With r2SCAN+rVV10, we obtain for RbTaN2Br6 (space group #119) a formation energy of -1.06 eV/atom. With r2SCAN+rVV10, we obtain for SiAs2O6F2 (space group #147) a formation energy of -1.96 eV/atom. Calculations on indium triphosphide (InP3) (space group #166) with r2SCAN meta-GGA yield a formation energy of -0.14 eV/atom. Calculations on InVF3 (space group R-3) with r2SCAN+U yield a formation energy of -2.52 eV/atom. With r2SCAN meta-GGA, we obtain for BaRu(CN)2 (space group P21/m) a formation energy of -0.19 eV/atom. With r2SCAN meta-GGA, we obtain for CaP2N4 (space group I-4) a formation energy of -1.00 eV/atom. With r2SCAN meta-GGA, we obtain for NaZnPO4 (space group Imma) a formation energy of -2.18 eV/atom. Calculations on TlLuS2 (space group #166) with r2SCAN meta-GGA yield a formation energy of -1.68 eV/atom. Calculations on D023 MnPd3 (space group I4/mmm) with r2SCAN meta-GGA yield a formation energy of -0.36 eV/atom. With r2SCAN+U, we obtain for CrReO4 (space group #65) a formation energy of -2.00 eV/atom. With r2SCAN meta-GGA, we obtain for BaNiS2 (space group Cmcm) a formation energy of -1.37 eV/atom. With r2SCAN+rVV10, we obtain for Cs2AgBi (space group #63) a formation energy of -0.33 eV/atom. Calculations on NaNiZr2F11 (space group C2/m) with DFT (PBE) yield a formation energy of -3.22 eV/atom. Calculations on magnesium silicide (Mg2Si) (space group #140) with DFT (PBE) yield a formation energy of -0.02 eV/atom. When Mg2Si (Fm-3m) is measured, the formation enthalpy is -67 kJ/mol, or -0.23 eV/atom. With r2SCAN meta-GGA, we obtain for ZrRu3B2 (space group #191) a formation energy of -0.50 eV/atom. Calculations on KCo2O4 (space group #11) with r2SCAN+U yield a formation energy of -1.34 eV/atom. Calculations on CrVO4-type InPO4 (space group Cmcm) with r2SCAN0 yield a formation energy of -2.32 eV/atom. With r2SCAN+rVV10, we obtain for SrZnB4 (space group #65) a formation energy of -0.04 eV/atom. Calculations on Li8Ni15Sn4O27 (space group P1) with r2SCAN+U yield a formation energy of -1.57 eV/atom. Calculations on AgPtF6 (space group P-1) with HSE06 hybrid DFT yield a formation energy of -1.35 eV/atom. With r2SCAN meta-GGA, we obtain for YIr2PtGa2 (space group #65) a formation energy of -0.81 eV/atom. Calculations on Hf2OsAl (space group #225) with r2SCAN meta-GGA yield a formation energy of -0.40 eV/atom. Calculations on Hf5Sn2Sb2 (space group #63) with r2SCAN+rVV10 yield a formation energy of -0.53 eV/atom. Calculations on Rh4Pb5 (space group #69) with r2SCAN meta-GGA yield a formation energy of -0.14 eV/atom. Calculations on Na2InSbS4 (space group C2) with r2SCAN meta-GGA yield a formation energy of -0.89 eV/atom. Calculations on BaSe (space group Cmcm) with r2SCAN+rVV10 yield a formation energy of -2.28 eV/atom. Experimentally, BaSe (cubic, Fm-3m) has a formation enthalpy of -364 kJ/mol, or -1.89 eV/atom. Calculations on CeFe4As12 (space group Im-3) (no spin) with r2SCAN meta-GGA yield a formation energy of -0.34 eV/atom. Calculations on RbBiHf2O6 (space group #38) with HSEsol yield a formation energy of -2.76 eV/atom. Calculations on Zr2Ni7 (space group #12) with DFT (PBE) yield a formation energy of -0.44 eV/atom. In experiments on it, the formation enthalpy is -413.4 kJ/mol (powder, calorimetry). Calculations on NbAlB4 (space group P6/mmm) with r2SCAN meta-GGA yield a formation energy of -0.41 eV/atom. Calculations on Cu2Mg3S4 (space group #166) with DFT (PBEsol) yield a formation energy of -1.02 eV/atom. With PBE0, we obtain for KAtF6 (space group Fm-3m) a formation energy of -2.10 eV/atom.